Computed values

[OFR2] Au2Y2S3O (Pm): hole mass (harmonic mean over directions) = 0.863 m_e
[DFT-r2SCAN] Nb2WMo (F-43m): lattice constant a = 6.442 Å, density = 11.57 g/cm³, mean distance to the nearest neighbour = 2.790 Å
[DFT-HSE06] ordered TiPtGe0.5Si0.5 (R3m): calculated smallest direct gap = 2.049 eV
[DFT-PBEsol] In3Zn2Sn (P4/mmm): energy of formation = 0.09 eV per atom
[DFT-r2SCAN] monoclinic Cu2GeS3, uniaxial [001] strain of +0.8%: lattice constant a = 6.427 Å, lattice constant b = 11.18 Å, lattice constant c = 6.495 Å, density = 4.466 g/cm³, mean distance to the nearest neighbour = 2.249 Å, shortest distance from Cu to its first shell of neighbours = 2.278 Å [expt.: Cu2GeS3 (Cc): a = 6.439, b = 11.307, c = 6.42 Å (polycrystal, powder XRD, on the paper's own axes); unstrained Cu2GeS3 (Cc): density 4.36 g/cm³]
[DFT-PBEsol] Zr3RuCd2 (P4/mmm): volume = 19.6 Å³ per atom
[MACE-MPA-0 (machine-learned potential)] ordered ZnS0.75Te0.125Se0.125 (Pm) (remark: without LO-TO splitting): top optical phonon = 293 cm⁻¹
[DFT-PBEsol] zinc-blende MgTe, uniaxial [001] strain of -3.6%: calculated smallest direct gap = 2.282 eV [expt.: unstrained MgTe (F-43m): band gap 3.6 eV]